Simulation summary

Crystal  Space group  Case  Method  Remark  Result  observed
monoclinic AcPd$_2$Si$_2$  #15  -  r2SCAN meta-GGA  -  density 8.22 g/cm³; energy above competing phases 9 meV/atom; cohesive energy 5.08 eV/atom; states at Fermi level 0.45 per eV per atom  -
(111) pyrochlore Cd$_2$Sb$_2$O$_7$ surface  -  -  r2SCAN meta-GGA  may be polar  surface energy 1.60 J/m²  -
Co2P  Pnma  (201) surface  r2SCAN meta-GGA  -  work function 4.66 eV  -
monoclinic CuMgP$_2$O$_7$  #14  temperature: 300  Boltzmann equation in the hybrid HSE06  without scattering by spins  mean lattice thermal conductivity in HSE06 at 300 K 3.54 W/(m K); lattice thermal conductivity in its worst direction at 300 K by the Boltzmann equation in HSE06 2.00 W/(m K); ratio of the best direction's lattice thermal conductivity to the worst's at 300 K by the Boltzmann equation in HSE06 2.51  -
C15b ZrCu$_5$  -  -  r2SCAN meta-GGA  -  ratio of the second-greatest to the greatest of the three principal plasma energies 1; share of sunlight that a flat surface absorbs 38 %; transmittance of daylight through a film 10 nm thick 22 %; plasmonic quality −ε1/ε2 at 633 nm 0.16; reflectance at 633 nm 61 %; contrast of the reflectance between polarisations at 633 nm 0 points  -
tetragonal MgHgZn$_2$Se$_4$  #82  temperature: 300  r2SCAN meta-GGA  -  lattice thermal conductivity in its best direction at 300 K by the Boltzmann equation in r2SCAN 2.42 W/(m K); mean lattice thermal conductivity with one isotope of each element at 300 K by the Boltzmann equation in r2SCAN 2.38 W/(m K); share of the heat-carrying phonons' scattering that is by four-phonon collisions at 300 K by the Boltzmann equation in r2SCAN 27.0 %; free path beyond which half of the heat is carried at 300 K by the Boltzmann equation in r2SCAN 57.3 nm; lattice thermal conductivity along a at 300 K by the Boltzmann equation in r2SCAN 2.42 W/(m K); lattice thermal conductivity along b at 300 K by the Boltzmann equation in r2SCAN 2.42 W/(m K)  -
rhombohedral Th$_2$SBr$_2$  #166  -  r2SCAN meta-GGA  -  distance of the first peak above the first inflection 4.3 eV  -
monoclinic AsSe$_2$  #5  -  strained cells' stresses (r2SCAN+rVV10)  -  longitudinal modulus, as AMSET was given it 32 GPa  -
rhombohedral La$_2$MgMnO$_6$  #148  start: r²SCAN  DFT (r2SCAN)  -  band gap of the r2SCAN run from which G0W0 starts 2.95 eV  -
gamma-S3O9  Pna21  -  HSE06 with spin-orbit coupling  -  excess of the least direct gap over the band gap by HSE06 with spin-orbit coupling 0.00 eV; narrowing of HSE06's band gap by spin-orbit coupling 0.00 eV  -
hexagonal Zn$_2$InGaO$_5$  #194  -  HSE06 hybrid DFT  -  calculated least direct gap 3.06 eV  band gap 3.16 eV (powder, diffuse reflectance)
Cu(BF4)F  C2/c  -  r2SCAN meta-GGA  -  volume 12.2 Å³ per atom  -
(210) MnP-type WP surface  -  -  DFT (PBEsol)  -  surface energy 2.06 J/m²  -
rhombohedral Al$_4$C$_3$  -  -  r2SCAN+rVV10  -  lattice thermal conductivity along a at 300 K by the Boltzmann equation in r2SCAN 29.50 W/(m K); lattice thermal conductivity along b at 300 K by the Boltzmann equation in r2SCAN 29.50 W/(m K); lattice thermal conductivity along c at 300 K by the Boltzmann equation in r2SCAN 28.79 W/(m K); free path beyond which half of the heat is carried at 300 K by the Boltzmann equation in r2SCAN 56.3 nm; mean lattice thermal conductivity with one isotope of each element at 300 K by the Boltzmann equation in r2SCAN 29.32 W/(m K); share of the heat-carrying phonons' scattering that is by four-phonon collisions at 300 K by the Boltzmann equation in r2SCAN 4.0 %  -
Magnéli phase V$_4$O$_7$  -  -  PBEsol+U, of the electrons alone, at long wavelengths  -  birefringence 0.833; refractive index 3.513  -
triclinic TaBr$_4$Cl  #2  -  r2SCAN meta-GGA  -  calculated band gap 2.38 eV  -
NdCuAg  C2/m  (001) surface  r2SCAN meta-GGA  -  work function 3.87 eV  -
BaSiTeO6  P312  -  HSE06 hybrid DFT  -  complexity factor of the electrons in HSE06 1; electron mass in HSE06, in the lightest direction 0.47 mₑ; electron mass in HSE06, in the heaviest direction 0.81 mₑ; least vertical distance from the electrons' band to the next, near its edge, in HSE06 2.51 eV; assured complexity factor of the electrons in HSE06 1; assured density-of-states mass of the electrons in HSE06 0.55 mₑ  -
monoclinic Na$_2$MgGeO$_4$  #7  -  G0W0@r2SCAN, with spin-orbit coupling where it matters, averaged at 300 K, over all directions  -  mean hole mass by G0W0 6.35 mₑ  -
monoclinic Cu$_2$SiTe$_3$  #9  -  HSE06 with independent particles, at long wavelengths  -  long-wave birefringence by independent particles on HSE06's bands 0.150; long-wave refractive index by independent particles on HSE06's bands 3.21  -
Mg2ZnSe2S  Cmc21  temperature: 300, mass of: Zn, mass: 24.3  Boltzmann equation in r2SCAN+rVV10, with Zn's mass set to 24.3  -  share of the lattice thermal conductivity that is tunnelling between modes at 300 K by the Boltzmann equation in r2SCAN, with one element's mass changed 1.01 %; share of the heat-carrying phonons' scattering that is by four-phonon collisions at 300 K by the Boltzmann equation in r2SCAN, with one element's mass changed 11.3 %; free path beyond which half of the heat is carried at 300 K by the Boltzmann equation in r2SCAN, with one element's mass changed 109.2 nm; lattice thermal conductivity along a at 300 K by the Boltzmann equation in r2SCAN, with one element's mass changed 9.62 W/(m K); lattice thermal conductivity along b at 300 K by the Boltzmann equation in r2SCAN, with one element's mass changed 10.95 W/(m K); lattice thermal conductivity along c at 300 K by the Boltzmann equation in r2SCAN, with one element's mass changed 11.73 W/(m K)  -
ilmenite-type KSbO$_3$  -  -  r2SCAN meta-GGA  -  volume 15.4 Å³ per atom  volume 15.11 Å³/atom (diffraction)
RuB2  P6/mmm  -  r2SCAN meta-GGA  -  magnetic moment 0.00 μB per atom  -
orthorhombic TiV$_6$Mo$_5$  #65  -  r2SCAN+rVV10  the magnetic order is undecided  magnetic moment 0.12 μB per atom  -